Computed values

LaAuTe (P-62m) by PBE -> calculated VBM–CBM gap 0.59 eV
tetragonal LaAu₂Ga₂ (P4/nmm, No. 129), no spin by r2SCAN -> bulk elastic modulus 102 GPa
CsAgZrTe3 (Cmcm) by r2SCAN+rVV10 -> net magnetization 0.00 μB/atom
hexagonal NaNbSe₂ (P6₃/mmc, No. 194) by HSE06 -> calculated smallest direct gap 1.58 eV
LiCuPaO4 (Imma) by HSE06 -> calculated VBM–CBM gap 3.37 eV
rhombohedral Al₃CrO₆ (R3, No. 146), gap: HSE06, wavelength: 589, thickness: 500 by r2SCAN+U with independent particles and HSE06's gap, at 589 nm -> refractive index n at 589 nm (below the direct band gap) 1.85, optical birefringence at λ = 589 nm (provided ħω is below the direct bandgap) 0.011
hexagonal BaZnPb (P6₃/mmc, No. 194) by HSE06 -> calculated VBM–CBM gap 0.00 eV
bcc Fe (Im-3m) by r2SCAN -> net magnetization 2.65 μB/atom [experiment: saturation moment per atom = 2.2 μB (bulk)]
post-perovskite MgGeO₃ by PBE0 -> calculated smallest direct gap 5.56 eV, mass per unit volume 5.31 g/cm³, ΔE vs. competing phases 152 meV atom⁻¹ [experiment: MgGeO3 (Pbca): optical gap = 5.68 eV (polycrystal, 295 K, diffuse reflectance); MgGeO3 (ilmenite, R-3): density = 4.97 g/cm³]
RbI2Br (P213) by r2SCAN+rVV10 -> mass per unit volume 4.22 g/cm³, ΔE vs. competing phases 27 meV atom⁻¹, E_coh per atom 2.29 eV/atom
orthorhombic CNBr (Pmmn, No. 59) by r2SCAN+rVV10 -> net magnetization 0.00 μB/atom
triclinic Lu₂Cr₃O₁₂ (P1, No. 1) by r2SCAN+U -> net magnetization 0.00 μB/atom
tetragonal AgCuI₂ (P4̄m2, No. 115) by r2SCAN+rVV10 -> shear modulus μ 8 GPa, Young's modulus 21 GPa
rhombohedral W₆Fe₇ (R3̄m, No. 166) by r2SCAN -> net magnetization 0.00 μB/atom
PbSnSe2 (Pmc21) by r2SCAN+rVV10 -> volume per atom 27.9 Å^3/atom
orthorhombic Fe₄Ni₅Ge₃ (Imm2, No. 44) by r2SCAN -> mass per unit volume 8.70 g/cm³, E_coh per atom 4.61 eV/atom, density of states at the Fermi level 0.552 per eV per atom
rhombohedral Ba₃Re₂O₉ (R3̄m, No. 166) by PBE -> formation enthalpy -2.29 eV/atom
trigonal CaV₂Cl₆ (P3̄1m, No. 162) by r2SCAN+U -> maximum local moment m_max 2.50 μ_B, volume magnetization μ0M 0.00 T, energy by which FM order is favored over the best competing order -11.5 meV per magnetic atom
KCuMn3S4 (Cmme) by r2SCAN -> mass per unit volume 3.10 g/cm³, ΔE vs. competing phases 51 meV atom⁻¹, E_coh per atom 3.94 eV/atom
rhombohedral K₃As₇ (R3m, No. 160) by PBE -> net magnetization 0.00 μB/atom
Na4Fe2OsAs4 (I-42m) by r2SCAN+rVV10 -> volume per atom 19.9 Å^3/atom
LiCo3CrO5 (C2) by r2SCAN+U -> volume per atom 9.3 Å^3/atom
Ca2CuO3 (Immm) by PBEsol -> volume per atom 12.2 Å^3/atom [experiment: volume = 12.56 Å³/atom (diffraction)]
YZr5C2N (P3m1) by r2SCAN -> volume per atom 17.7 Å^3/atom